Calculated properties

According to GGA-PBEsol, MoNb2Ta2P5 in P-6m2 (-1.5% uniaxial strain along [11-20]) has a cell volume per atom of 15.1 Å³ per atom. According to MACE-MPA-0+D3(BJ) (machine-learned potential), Sc2Sr2BaO6 in I4/mmm has a cell volume per atom of 15.9 Å³ per atom. As measured, unstrained V2O5 (Pmmn) has an optical gap of 2.31 eV (powder, diffuse reflectance). According to DD-RSH-CAM, α-vanadium(V) oxide (+3% shear strain between [001] and [010]) has a computed band gap of 4.29 eV. According to WC, lead(II) bromide in Pnma (on the lattice of PbCl2) has a computed minimum direct band gap of 3.005 eV. According to HISS, carbon dioxide in Cmce has a computed band gap of 9.46 eV. At the SG4 level, Ba2LaAu in Pmmn shows a DOS within ~0.2 eV of E_F of 1.473 states/eV per atom. At the r²SCAN level, ilmenite-type magnesium metagermanate in R-3 (-1% uniaxial strain along [1-100]) shows an energy difference ΔE with respect to the unstrained lattice of 1.065 meV atom⁻¹ and a uniaxial normal stress (compression negative) of -3.190 GPa. In the lab, ZnSiP2 (I-42d) shows a band gap of 2.14 eV (124 K, pseudodirect or indirect, weak, E perpendicular to c, possibly defect-related, absorption). According to optB86b-vdW, chalcopyrite zinc silicon phosphide in I-42d has a computed band gap of 1.33 eV. At the GGA-PBEsol level, Ni13Pd3 in P-6m2 (at 2.5 GPa) shows an a-axis length of 5.016 angstrom, a length of lattice vector c of 8.175 angstrom, a crystal density of 10.09 g/cm³, a mean nearest-neighbour distance of 2.456 angstrom, a shortest Pd nearest-neighbour distance of 2.508 angstrom and a distance from Pd to its farthest first-shell neighbor of 2.555 angstrom. According to r2SCAN+D3(BJ), zinc selenate in I41/a (+1.5% uniaxial strain along [100]) has an optical transition energy (median) of 9.731 eV. Measurements on W0.5Mo0.5SSe (alloy, P63/mmc) find an optical gap of 1.74 eV (nanostructure, UV-Vis absorbance). According to mBEEF, ordered W0.5Mo0.5SSe in P3m1 has a computed band gap of 1.02 eV. According to WC, beryllium telluride in F-43m has a directionally averaged hole effective mass (harmonic mean) of 0.277 mₑ. At the HSEsol level, ordered NbW0.5Mo0.5 in Fm-3m shows a DOS within ~0.2 eV of E_F of 0.506 states/eV per atom and an average electron speed at the Fermi level of 9.242 10⁵ m/s. According to GGA-PBEsol, Al6InP7 in R3m (+2% uniaxial strain along [11-20]) has a directionally averaged hole effective mass (harmonic mean) of 0.386 mₑ, an energy difference ΔE with respect to the unstrained lattice of 2.946 meV atom⁻¹ and a uniaxial normal stress (compression negative) of 2.235 GPa. At the r²SCAN level, ordered K0.4Li0.6Br in C2/m shows a formation energy per atom of -1.94 eV per atom. As measured, Sn2Cu5S7 (C2) has a = 12.058, b = 5.406, c = 8.503 Å (293 K, synchrotron powder diffraction, on the paper's own axes). At the r²SCAN level, Sn2Cu5S7 in C2 shows an a-axis length of 12.04 angstrom, a b of 5.389 angstrom, a length of lattice vector c of 8.501 angstrom, a crystal density of 4.740 g/cm³, a mean nearest-neighbour distance of 2.303 angstrom and an interaxial angle β in the conventional cell of 98.10 deg. According to optB88-vdW, Ge5C in Fmmm (on the lattice of Si5C) has a DOS within ~0.4 eV of E_F of 0.158 states/eV per atom. At the r2SCAN+D3(BJ) level, CH4As2Te in P21/c shows a computed band gap of 1.50 eV. According to MACE-MPA-0 (machine-learned potential), PbAgZr in I4/mmm has a bulk modulus B of 94 GPa. According to LDA, ordered Ga0.25Al0.75P in Pmm2 (+1.5% biaxial strain in the (100) plane) has a computed minimum direct band gap of 1.383 eV. At the HISS level, CoCu2Ti4 in R-3m shows a computed band gap of 0.00 eV. At the SevenNet-l3i5 (machine-learned potential) level, Pt2CoW2Si4 in P3m1 shows an elastic stiffness c44 of 47.39 GPa, a ν_VRH of 0.434, a polycrystalline longitudinal sound velocity of 4.418 km s⁻¹, an isotropic aggregate V_S of 1.508 km s⁻¹ and an elastic-constant Debye temperature T_D of 203.1 K. According to r²SCAN, GaAlZnCoSc4 in R3m has a formation energy per atom of -0.51 eV per atom. According to OFR2, TlIn4Sc5 in P4/mmm has a DOS within ~0.2 eV of E_F of 0.893 states/eV per atom.